Computed values

compound; space group; system; measured; functional; result
trigonal SbTe; P-3m1, No. 164; Ti substituting for Sb (site 3 of 3), 1 in every 18 substituted; -; r2SCAN+D3(BJ); "lattice constant a 4.314 Å; lattice constant c 23.36 Å; mean distance from the doped site to its 3 nearest neighbours 2.855 Å; change in volume per atom -2.020 %"
tetragonal yttrium rhodium silicide (YRh4Si2); P42/mnm, No. 136; As substituting for Si, 1 in every 8 substituted; -; DFT-r2SCAN; "lattice constant a 7.608 Å; lattice constant c 3.742 Å; mean distance from the doped site to its 6 nearest neighbours 2.475 Å; change in volume per atom 0.608 %"
monoclinic V-Mn-Pd compound V2MnPd8; C2/m, No. 12; -; -; DFT-r2SCAN; "lattice constant a 13.89 Å; lattice constant b 3.928 Å; lattice constant c 6.166 Å; density 10.35 g/cm³; mean distance to the nearest neighbour 2.665 Å; β of the conventional cell 105.9 °"
monoclinic Co-Ni-Al compound Co5Ni2Al7; C2/m, No. 12; -; -; DFT-r2SCAN; "lattice constant a 12.07 Å; lattice constant b 4.027 Å; lattice constant c 8.544 Å"
tetragonal Ta-V-Ga compound TaV2Ga; P4/mmm, No. 123; Sn substituting for Ga, 12.5% Sn-doped; -; DFT-r2SCAN; "lattice constant a 3.217 Å; lattice constant c 5.778 Å; mean distance from the doped site to its 14 nearest neighbours 2.892 Å; change in volume per atom 1.416 %"
hexagonal vanadium gallium oxide (VGaO3); P63/mmc, No. 194; Ti substituting for Ga, 1 in every 8 substituted; -; DFT-r2SCAN; "lattice constant a 3.223 Å; lattice constant c 11.58 Å; mean distance from the doped site to its 5 nearest neighbours 1.878 Å; change in volume per atom 0.657 %"
trigonal Ni-Cu-In compound Ni4Cu3In3; P-3m1, No. 164; Zn substituting for Cu (6-fold site), 1 in every 9 substituted; -; DFT-r2SCAN; "lattice constant a 4.146 Å; lattice constant c 10.08 Å; mean distance from the doped site to its 6 nearest neighbours 2.473 Å; change in volume per atom 0.373 %"
Ga2Al2N3P; R3m; -; -; DFT-r2SCAN; "lattice constant a 3.281 Å; lattice constant c 33.04 Å; density 4.307 g/cm³; mean distance to the nearest neighbour 1.978 Å; shortest distance between two atoms 1.892 Å"
trigonal ordered Zr0.25Ti0.75V2; P3m1, No. 156; Fe substituting for vanadium (site 1 of 4), 1 in every 24 substituted; -; DFT-r2SCAN; "lattice constant a 5.126 Å; lattice constant c 7.932 Å; mean distance from the doped site to its 6 nearest neighbours 2.396 Å; change in volume per atom -0.633 %"
K3NaS2O8; P-3m1; -; a = 5.635, c = 7.254 Å (single crystal, 90 K, single-crystal X-ray diffraction); DFT-PBEsol; "lattice constant a 5.668 Å; lattice constant c 7.293 Å"
tetragonal BeSr3N2O; P4/mmm, No. 123; -; -; DFT-r2SCAN; "lattice constant a 3.771 Å; lattice constant c 8.461 Å"
orthorhombic Y-Zn-Sn compound Y6Zn5Sn; Immm, No. 71; Sc substituting for Y (next to 1 Sn, 6 Y and 7 Zn), 16.7% Sc-doped; -; DFT-r2SCAN; "lattice constant a 5.034 Å; lattice constant b 7.119 Å; lattice constant c 15.15 Å; mean distance from the doped site to its 14 nearest neighbours 3.238 Å; change in volume per atom -3.010 %"
triclinic bismuth vanadium oxide (Bi4V2O11); P-1, No. 2; Ge substituting for Bi (site 1 of 2), 1 in every 8 substituted; -; DFT-HSE06; "lattice constant a 5.702 Å; lattice constant b 5.924 Å; lattice constant c 8.315 Å; mean distance from the doped site to its 7 nearest neighbours 2.263 Å; change in volume per atom 2.135 %"
SrHfO3; Pnma; Se substituting for O (site 1 of 2), 1 in 24; -; DFT-HSE06; "lattice constant a 5.782 Å; lattice constant b 8.499 Å; lattice constant c 5.778 Å; mean distance from the doped site to its 2 nearest neighbours 2.513 Å; change in volume per atom 4.011 %"
orthorhombic palladium mercury rhodium oxide (PdHgRh2O6); Cmmm, No. 65; P substituting for O (2-fold site), 1 in every 18 substituted; -; DFT-r2SCAN; "lattice constant a 7.363 Å; lattice constant b 10.45 Å; lattice constant c 3.088 Å; mean distance from the doped site to its 2 nearest neighbours 2.142 Å; change in volume per atom 3.094 %"
Sr4Sn2PO7; Cmm2; far pair; -; DFT-r2SCAN; "lattice constant a 8.811 Å; lattice constant b 8.752 Å; lattice constant c 12.16 Å; shortest distance between the two P atoms 4.864 Å"
monoclinic ordered Mg0.25Cd0.5Zn0.25Se; Pm, No. 6; -; -; DFT-r2SCAN; "lattice constant a 6.911 Å; lattice constant b 4.213 Å; lattice constant c 7.320 Å"
trigonal In-Au-Sn-Bi compound In4Au3SnBi; P3m1, No. 156; Pb substituting for In (site 2 of 4), 1 in every 16 substituted; -; DFT-r2SCAN; "lattice constant a 4.666 Å; lattice constant c 11.96 Å; mean distance from the doped site to its 4 nearest neighbours 2.953 Å; change in volume per atom 0.840 %"
B2 GaCo; -; Na substituting for Ga, 1 in every 16 substituted; -; DFT-r2SCAN; "lattice constant a 2.853 Å; mean distance from the doped site to its 8 nearest neighbours 2.558 Å; change in volume per atom 1.013 %"
Na2ZrCl6; R-3; -; Na2ZrCl6 (P-3m1): density = 2.34 g/cm³; r2SCAN+D3(BJ); "lattice constant a 6.799 Å; lattice constant c 17.26 Å; density 2.523 g/cm³; mean distance to the nearest neighbour 2.545 Å; mean spacing of the layers 5.753 Å"
WSTe; -; free-standing 2D crystal; -; DFT-HSE06; "lattice constant a 3.339 Å; lattice constant b 5.742 Å; height between the outermost atoms 3.685 Å"
monoclinic Ti-Ir compound TiIr2; C2/m, No. 12; Ag substituting for Ir (next to 7 Ir and 5 Ti), 1 in every 24 substituted; -; DFT-r2SCAN; "lattice constant a 8.609 Å; lattice constant b 3.892 Å; lattice constant c 5.431 Å; mean distance from the doped site to its 12 nearest neighbours 2.780 Å; change in volume per atom 0.514 %"
tetragonal lithium mercury tin telluride (Li2HgSnTe4); I-42m, No. 121; -; -; DFT-r2SCAN; "lattice constant a 6.406 Å; lattice constant c 12.85 Å"
monoclinic Cd3O2S; Cc, No. 9; Se substituting for S, 1 in every 6 substituted; -; DFT-HSE06; "lattice constant a 6.509 Å; lattice constant b 11.42 Å; lattice constant c 6.464 Å; mean distance from the doped site to its 4 nearest neighbours 2.614 Å; change in volume per atom 0.645 %"